formula, symmetry, case, functional, volume per atom [Å3/atom], measured
bct In, -, +1% axial strain in the [001] direction, PBEsol, 25.5, unstrained In (I4/mmm): volume 26.02 Å³/atom (diffraction)
AlN, F-43m, -, vdW-DF-cx, 10.6, AlN (P63mc): volume 10.43 Å³/atom (diffraction)
AlHfBi, P4/nmm, -, vdW-DF2, 25.6, -
YGa₃N₄, No. 160, -, r2SCAN+D3(BJ)-ATM, 12.8, -
GaAl3BP5, R3m, -1% biaxial strain in the (0001) plane, PET-OMat-S+D3(BJ) (machine-learned potential), 18.2, -
Cu₂Ge, No. 225, -, PBEsol, 14.6, -
Pb4SO3, Pm, -, rVV10, 23.0, -
RhIrBaC₂, No. 119, -, r2SCAN, 16.1, -
RuIr₄, No. 87, -, MACE-MPA-0 (machine-learned potential), 14.3, -
In₄BAs₄Sb, No. 160, -, PBEsol, 26.5, -
In2GaAs3, I-4m2, -, LDA, 25.8, -
ordered Mg₀.₅Zn₀.₅Hf₀.₂₅Zr₁.₇₅, No. 107, -, HSEsol, 21.4, -
ordered Sn₀.₁₂₅Ge₀.₆₂₅Si₀.₂₅, No. 160, -, r2SCAN, 23.6, -
GaAl3Sb3As, Pmm2, +0.75% biaxial strain in the (100) plane, HSE06, 27.9, -
Mg₃SSe₂, No. 71, -, PET-OMat-S (machine-learned potential), 19.9, -
Ta₂TiC₂, No. 71, -, LDA, 12.2, -
ScIrCo4, F-43m, -, r2SCAN+rVV10, 12.6, -
Ag₃AsS₄, No. 121, -, SevenNet-0 (machine-learned potential), 23.4, Ag3AsS4 (Pmn21): volume 22.33 Å³/atom (diffraction)
ordered Mg₀.₂₅Cd₀.₅Hg₀.₂₅S₀.₅Se₀.₅, No. 6, -, HSEsol+SOC, 25.7, -
In4AlAsSb4, R3m, -, PET-OMat-S (machine-learned potential), 33.8, -
ordered NaMgSb₀.₅As₀.₅, No. 99, "m/n superlattice, m = 1, n = 1", CAM-B3LYP, 24.6, -
AsNO, No. 9, -, PET-OMAD-S+D3(BJ) (machine-learned potential), 14.7, -
Rh₃Zr₂Y, No. 123, -, PET-OMAD-S (machine-learned potential), 18.0, -
W₂OF₈, No. 12, -, r2SCAN+rVV10, 15.1, -